Simulation summary

formula; space group; case; theory; remark; result; measured
Cu2Se2SiTe2Zn; #42; neutral vacant Zn site, 32-atom supercell; PBEsol; -; "mean outward shift of the defect site's first shell of neighbours -0.166 Å; largest shift of a host atom 0.305 Å"; -
MgSc4Al5; P4/mmm; (110) surface, 8.9 Å film; LDA; -; work function 3.81 eV; -
CuMgP; #186; -; LDA; doubtful: it includes the strain energy of another functional's geometry; formation energy -0.43 eV/atom; -
Ge4Si; #12; (100) surface plane, H-terminated 5.7 Å slab; vdW-DF; -; electron affinity 3.22 eV; -
Ir3Ru3W2; #6; neutral antisite W on the Ir sublattice (site 1 of 3), 32-atom supercell; r2SCAN; -; density of states within about 0.4 eV of the Fermi level 0.582 states/eV per atom; -
SeV; #62; -; PBEsol+DMFT; -; "largest lasting moment of a d shell in the paramagnet 0.322 μB; largest instantaneous moment of a d shell 1.898 μB; mass enhancement of the quasiparticles 1.425"; -
VNiGa; I4mm; neutral Ni vacancy, 27-atom cell, from the pure elements; PBEsol; -; formation energy 1.54 eV; -
MoO5V; #8; (010) surface plane, t_film = 3.7 Å; HSE06; -; theoretical band gap 2.56 eV; bulk MoO5V (P4/n): band gap 1.6 eV (photoacoustic spectroscopy)
Al2MgO4; #63; Sb-on-Mg substitution, 1 out of 10; LDA; -; "theoretical widest gap near the Fermi level 3.219 eV; theoretical gap between filled and empty levels 0.299 eV"; -
Br3CdIn; #62; -; PBEsol; -; "lattice constant a 9.396 Å; lattice constant b 4.070 Å; lattice constant c 15.15 Å; density 5.355 g/cm³; mean distance to the nearest neighbour 2.820 Å; shortest distance between two atoms 2.680 Å"; a = 9.447, b = 4.105 Å (on the paper's own axes)
Bi2Hf3Pd4Sb2; #42; neutral native Hf interstitial, 33-atom supercell; r2SCAN+SOC; -; "theoretical widest gap near the Fermi level 0.410 eV; theoretical gap between filled and empty levels 0.000 eV"; -
Hf2Zr6AsP7; Fmm2; close pair; r2SCAN; -; density of states within about 0.4 eV of the Fermi level 0.431 states/eV per atom; -